DFT results

LaAu5 (P4/mmm) was studied in r2SCAN, where its electronic density of states near the Fermi level (within about 0.2 eV) equals 0.325 states/eV per atom, its isotropically averaged Drude plasma energy equals 4.942 eV, its unscreened plasma energy in the basal plane equals 4.846 eV, its ħω_p,c equals 5.130 eV, its bulk resistivity × MFP, directional mean equals 15.92 10⁻¹⁶ Ω m² and its bulk resistivity × MFP, basal plane equals 16.67 10⁻¹⁶ Ω m². NaMg2InS4 (I-42m) was studied in HSE06, where its theoretical density equals 2.654 g/cm^3, its mean nearest-neighbour (NN) spacing equals 2.495 angstrom, its lattice constant a equals 5.944 angstrom, its cell parameter along the c axis equals 11.14 angstrom and its average nearest-neighbor distance around S (CN = 4) equals 2.525 angstrom. Ti2SnS2Se4 (P3m1) was studied in r2SCAN+D3(BJ), where its volume equals 22.4 Å^3/atom. TaPt2S3Te3 (Cm) was studied in rev-vdW-DF2, where its electronic density of states near the Fermi level (within about 0.4 eV) equals 0.455 states/eV per atom. Experiment gives Ba2LaRuO6 (P-1) a volume of 15.59 Å³/atom (diffraction). Within SevenNet-l3i5+D3(BJ) (machine-learned potential), Ba2LaRuO6 (P-1) (remark: not the ground state) is found to have a volume of 15.8 Å^3/atom. LaTiRh2Zn (I-4m2) was studied in SevenNet-l3i5 (machine-learned potential), where its K_0 equals 126 GPa. Na2CuAg3Cl6 (C2) ((100)-plane biaxial strain: -2.4%) was studied in PBEsol (remark: doubtful), where its lattice constant a equals 13.09 angstrom, its shortest bond length from Na to its first coordination sphere equals 2.644 angstrom and its out-of-plane strain ε_⊥ for the (100) orientation equals 3.831 %. Within r2SCAN, WMoN (P2/m) is found to have a volume of 12.0 Å^3/atom. AgCaAsS4 (I-4) was studied in AM05, where its volume equals 25.2 Å^3/atom. rock-salt scandium monosulphide (Fm-3m) (-2.25% axial strain along [001] at fixed cross-section) was studied in optB86b-vdW, where its lowest ω_opt(Γ) (< 0 if imaginary) equals 316.5 cm-1. Within rVV10, silver bismuth tungstate (AgBiW2O8) (P-1) (remark: doubtful: it includes the strain energy of another functional's geometry) is found to have a ΔH_f of -1.88 eV/atom. GaAl3Sb3As (R3m) was studied in B3PW91, where its calculated electronic band gap equals 1.26 eV. TaNi5 (Cmmm) ((001)-plane biaxial strain: -2.25%, cell clamped out of plane) was studied in HISS, where its calculated electronic band gap equals 0.00 eV. In the lab, unstrained ZnO (wurtzite, P63mc) shows a band gap of 3.37 eV (bulk). Within DD-RSH-CAM, zinc monoxide (ZnO) (P3m1) ((0001)-plane biaxial strain: +2.4%, cell clamped out of plane) is found to have a calculated electronic band gap of 3.61 eV. Within PBEsol, MgAg2ZrSe4 (I-42m) is found to have a m_e* of 0.97 m_e. Within SCAN, BaSi (Imma) is found to have a calculated electronic band gap of 0.00 eV. In the lab, MnAu4 (I4/m) shows an ordered moment of 4.15 μB (for Mn). Within HSE06, MnAu4 (C2/m) (remark: not the ground state) is found to have an electronic density of states near the Fermi level (within about 0.4 eV) of 0.259 states/eV per atom and a maximum site-projected spin moment of 4.587 Bohr magnetons. Within PET-OMat-S (machine-learned potential), Hf2IrPd (I4/mmm) is found to have a volume of 17.9 Å^3/atom. Within AM05, LuNiZn4 (P-6m2) (remark: doubtful: it includes the strain energy of another functional's geometry) is found to have a ΔH_f of -0.32 eV/atom. When Ga0.5In0.5Sb (alloy, F-43m) is measured, the band gap is 0.34 eV. InGaSb2 (P3m1) was studied in HSE06, where its calculated electronic band gap equals 0.00 eV. Rb2SCl4I2 (I4/mmm) was studied in PBEsol, where its harmonic average of the effective mass of holes over crystal directions equals 0.155 m_e, its shear modulus (VRH average) equals 7.97 GPa, its aggregate Young's modulus Y (VRH) equals 20.74 GPa and its Hill-averaged Poisson ratio equals 0.301. NiRu3Cu8 (P-3m1) was studied in PET-OMat-S (machine-learned potential), where its ΔH_f equals 0.16 eV/atom. ScSb2Se2S2Br (C2/m) was studied in PBEsol, where its m_e* equals 0.56 m_e. Within PBEsol+DMFT, CoMn (P4/mmm) is found to have a calculated electronic band gap of 0.00 eV. Within r2SCAN, Cs2RbCl3 (P-3m1) is found to have a calculated electronic band gap of 5.49 eV. Within r2SCAN, Mo3N (P6322) is found to have a ΔH_f of -0.21 eV/atom. Within r2SCAN+D4, Rb4HCl2Br (P2/m) is found to have a low-frequency dielectric constant of 6.0. CaRu2SiP (I4mm) (lattice parameters set to SrRu2SiP values) was studied in PBEsol, where its bulk resistivity × MFP, c direction equals 12.58 10⁻¹⁶ Ω m². Within PBEsol, KScHf2O6 (Imm2) is found to have a lowest ω_opt(Γ) (< 0 if imaginary) of -71.90 cm-1, a one-third of the trace of the high-frequency dielectric tensor of 4.639 and a polarization-averaged long-wavelength refractive index of 2.154. Within r2SCAN, CdSnSe2 (P4/mmm) (on the lattice of CdHgSe2) is found to have a mean nearest-neighbour (NN) spacing of 2.853 angstrom and a mean bond length between the Sn site and its 6 nearest neighbours of 2.857 angstrom. In the lab, MnCoGe (hexagonal Ni2In-type, P63/mmc) shows a saturation moment per atom of 0.9267 μB (literature measurement). Within LDA, Ni2In-type MnCoGe ((10-10)-plane biaxial strain: +0.8%) is found to have a net magnetic moment μ of 1.05 Bohr magnetons per atom. Within HISS, NiAg3 (I4/mmm) is found to have an electronic density of states near the Fermi level (within about 0.2 eV) of 0.267 states/eV per atom and an avg. Fermi velocity v_F of 10.85 10⁵ m/s.